## CdSnO2 (P2_1/m)
DFT-LDA results
remark: doubtful: it includes the strain energy of another functional's geometry
formation enthalpy: -1.31 eV atom⁻¹

## Cd2MgMoO6 (I4/m)
GGA-PBE results
atomic volume: 11.9 A^3/atom

## AuAg2PdIn (R3m), -2.4% biaxial strain in the (0001) plane
GGA-PBEsol results
D(E) averaged from about 0.2 eV below to about 0.2 eV above EF: 0.309 states/eV per atom
energy relative to the unstrained structure: 9.566 meV atom⁻¹
mean in-plane stress σ∥ (positive = tensile): -4.096 GPa

## ThPt2 (Fd-3m), on the lattice of ThIr2
HSE results
calculated bandgap energy: 0.00 eV
measured: unstrained ThPt2 (I4/mmm): band gap = 0 eV (metallic, no gap)